* rhombohedral BiMg2ScO6 (#146): DFT (r2SCAN) ρ_calc 5.74 g/cm³, signed distance to the hull of all other phases (positive above) 5 meV/atom, crystal binding energy relative to isolated atoms 5.16 eV atom⁻¹
* ScMoSi62 (R3m): DFT (r2SCAN) ΔHf 0.04 eV atom⁻¹
* Ca3Lu2O6 (P-3m1): DFT (r2SCAN) ρ_calc 6.37 g/cm³, signed distance to the hull of all other phases (positive above) 48 meV/atom, crystal binding energy relative to isolated atoms 6.37 eV atom⁻¹
* diaspore (AlO(OH)) (Pnma): DFT (r2SCAN) signed distance to the hull of all other phases (positive above) -21 meV/atom
* wurtzite-derived Zn2SbN3: r2SCAN+rVV10 modulus of elasticity in shear 69 GPa, Young's modulus 180 GPa
* tetragonal LiCuZnTe2 (#115): hybrid DFT (HSE06) ΔHf -0.59 eV atom⁻¹
* BiAsO4 (C2/c): DD-RSH-CAM with spin-orbit coupling computed DD-RSH-CAM Eg(min. direct) − Eg(fundamental) 0.08 eV
* rhombohedral Na6BaHf2Ti6O20 (#148): r2SCAN+U volume per atom 12.5 Å^3/atom
* cubic RbNaTlGaF6(100) (#216): DFT (r2SCAN) surface energy 0.46 J m⁻²
* Ca2MgScAlSiO8 (P21/m): DFT (r2SCAN) volume per atom 12.6 Å^3/atom
* tetragonal NaCu4Cd7(100) (#127): DFT (PBEsol) surface energy 0.83 J m⁻²
* tetragonal TiNb3O4 (#139): DFT (r2SCAN) ρ_calc 6.66 g/cm³, signed distance to the hull of all other phases (positive above) 11 meV/atom, crystal binding energy relative to isolated atoms 6.78 eV atom⁻¹, Fermi-level density of states 0.24 per eV per atom
* Ag2Ta4O11 (R-3c): r2SCANh computed VBM–CBM gap 3.82 eV; vs measured: band gap 3.9 eV (powder)
* tetragonal Cu2MgHfTe4 (#111), hydrogen interstitial defect: r2SCAN+rVV10, against HSE06's band edges position of the defect's donor level below E_CBM 1.54 eV, acceptor ionization energy 0.79 eV, trap depth of the deepest defect level, relative to the nearest band edge 0.79 eV, ΔE_form(H_i, q = +1) at the VBM 1.19 eV
* paratellurite (TeO2): r2SCAN+rVV10 ρ_calc 6.06 g/cm³, signed distance to the hull of all other phases (positive above) -64 meV/atom, crystal binding energy relative to isolated atoms 3.85 eV atom⁻¹; vs measured: density 5.89 g/cm³ (288 to 298 K), cohesive energy 241.8 kcal/mol, or 3.495 eV per atom
* triclinic Ca7BeNb8F48 (#1): DFT (r2SCAN) ΔHf -3.56 eV atom⁻¹
* LiCdAl3As4 (P-43m): a fit to the RPA's screening (on r2SCAN's bands) inverse screening length 1.17 Å⁻¹
* rhombohedral K3Ir9In3Sn8 (#166): r2SCAN+rVV10 K0 52 GPa
* BaLa8 (P-3): r2SCAN+rVV10 (remark: the magnetic order is undecided) total magnetic moment per atom 0.00 Bohr magnetons per atom
* monoclinic KLa2AgTe4 (#10): r2SCAN+rVV10 ΔHf -1.46 eV atom⁻¹
* cubic Sc3Pt5Bi4 (#215): r2SCAN+rVV10 maximum magnetic moment on an individual atom 0.19 μ_B, saturation magnetisation μ_0M_s 0.03 T, Fermi-level spin polarization magnitude 18 %
* AgI (P4/nmm), (116) surface: r2SCAN+rVV10 (remark: perhaps lowered by a distortion) surface energy 0.26 J m⁻²
* HgZn2GaAsSe3 (Pmm2): r2SCAN+rVV10 ρ_calc 6.19 g/cm³, signed distance to the hull of all other phases (positive above) 54 meV/atom, crystal binding energy relative to isolated atoms 2.84 eV atom⁻¹
* B2 PdAl, compare: structure: LDA against the same structure relaxed again LDA energy above the lower-energy polymorph in the trial report 46 meV/atom